{"compound": "Li9NS3", "space_group": "Pm-3m", "method": "r2SCAN meta-GGA", "theoretical electronic band gap [eV]": 2.91}
{"compound": "BaRh3Sn2", "space_group": "P6/mmm", "method": "SevenNet-0 (machine-learned potential)", "polycrystalline shear modulus in the Voigt-Reuss-Hill approximation [GPa]": 37.12, "modulus of elasticity (Hill average) [GPa]": 98.33, "elastic constant C11 [GPa]": 117.9, "elastic constant C12 [GPa]": 56.56, "elastic constant C13 [GPa]": 86.90, "elastic constant C33 [GPa]": 200.0}
{"compound": "GaAlN2", "space_group": "Pmmn", "system": "ε_biax = -3% in the (100) plane, all other strains zero", "method": "GW (G0W0@HSE06)", "theoretical direct band gap [eV]": 4.511}
{"compound": "KCuSe", "space_group": "P6_3/mmc", "method": "PET-MAD-S 1.6 (machine-learned potential)", "cell volume per atom [Å3/atom]": 24.3, "expt.": "volume = 24.06 Å³/atom (diffraction)"}
{"compound": "Mg2NiO3", "space_group": "Immm", "method": "MACE-MPA-0 (machine-learned potential)", "cell volume per atom [Å3/atom]": 9.6}
{"compound": "RbBiO2", "space_group": "C2/c", "method": "HSE06 hybrid DFT", "theoretical direct band gap [eV]": 3.018}
{"compound": "Cs2KRhH6", "space_group": "Fm-3m", "method": "MACE-MPA-0 (machine-learned potential)", "lowest Γ-point phonon frequency excluding acoustic modes (imaginary reported as negative) [1/cm]": 69.37}
{"compound": "Na2IrNi", "space_group": "R3m", "method": "vdW-DF2", "cell volume per atom [Å3/atom]": 20.1}
{"compound": "Cd2PtO4", "space_group": "Pbam", "method": "revM11", "theoretical direct band gap [eV]": 8.081}
{"compound": "Hf5BN4", "space_group": "I4/m", "method": "BLYP", "cell volume per atom [Å3/atom]": 12.6}
{"compound": "TiCu5", "space_group": "F-43m", "method": "WC", "remark": "doubtful: it includes the strain energy of another functional's geometry", "ΔE_f [eV atom⁻¹]": -0.02}
{"compound": "Cd2Si", "space_group": "Fm-3m", "method": "RPA@r2SCAN", "ΔE_f [eV atom⁻¹]": 0.24}